crystal, space group, system, method, remark, result, measured
SnGe3C8, P3m1, -, r2SCAN meta-GGA, -, V/N 10.6 Å^3/atom, -
SrGaB2S6, R-3, -, HSE06 hybrid DFT, -, E_f -0.66 eV atom⁻¹, -
Zr4P2Se3S, Pm, "-2.25% strain along [100], no Poisson relaxation", r2SCAN+D3(BJ), -, softest optical mode frequency at q = 0 (negative if unstable) 91.91 1/cm, -
CaZr2SeO8, Cmmm, lattice fixed to that of CaZr2TeO8, HSE06 hybrid DFT, without LO-TO splitting, highest phonon wavenumber at q = 0 (without LO–TO splitting) 741 1/cm, -
Mg2SeTe, P4/mmm, -, r2SCAN meta-GGA, -, E_f -1.16 eV atom⁻¹, -
HgPbF6, R-3, on the lattice of HgSnF6, SCAN+rVV10, -, theoretical lowest direct bandgap 1.753 eV, -
Fr2PdPtO4, Amm2, -, r2SCAN meta-GGA, -, V/N 25.7 Å^3/atom, -
Al2Ru, P4/mmm, -, DFT (PBEsol), -, Debye temperature from elastic wave velocities 557.6 K, "Al2Ru (orthorhombic TiSi2 type, Fddd): Debye temperature = 520 K (ceramic, from elastic constants, ultrasonic pulse echo)"
rutile germanium dioxide, P42/mnm, -, DFT-LDA, -, theoretical energy gap 1.58 eV, "band gap = 4.68 eV (rutile, 10 K, optical absorption)"
Ca2Bi2O7, C2/m, -, DFT (PBEsol), -, V/N 17.4 Å^3/atom, -
LaScPt2Zn, I-4m2, -, DFT-LDA, -, N(E) within ~0.2 eV of E_F 0.730 states/eV per atom, -
ScVO4 (scandium vanadate), P2/c, -, DFT-LDA, doubtful: it includes the strain energy of another functional's geometry, E_f -3.19 eV atom⁻¹, -
MgPbSSe, R3m, -, DFT (PBEsol), -, theoretical energy gap 0.67 eV, -
CdY3C, Pm-3m, lattice fixed to that of MgY3C, r2SCAN-L, -, theoretical energy gap 0.00 eV, -
MgAgAl4, C2/m, ε_biax = +1.6% in the (001) plane, DFT-LDA, -, N(E) within ~0.2 eV of E_F 0.374 states/eV per atom, -
NaCaP, P4/nmm, -, HSE06 hybrid DFT, -, V/N 28.4 Å^3/atom, -